Simulation summary

[DFT (PBEsol)] rhombohedral Au5Sb [R32], under biaxial strain of -1.6% in the (0001) plane: volume per atom = 18 Å³ per atom
[PET-MAD-S 1.6 (machine-learned potential)] rutile GeO2 [P4_2/mnm], under an applied pressure of 9 GPa: volume per atom = 9 Å³ per atom [measured: GeO2 (P42/mnm) at ambient pressure: volume = 9.20 Å³/atom (diffraction)]
[SevenNet-l3i5 (machine-learned potential)] orthorhombic ordered Hf0.25Zr0.75O2 [Immm]: volume per atom = 13 Å³ per atom
[WC] hexagonal LaH2F [P6/mmm], uniaxially strained by -2% along [11-20]: volume per atom = 17 Å³ per atom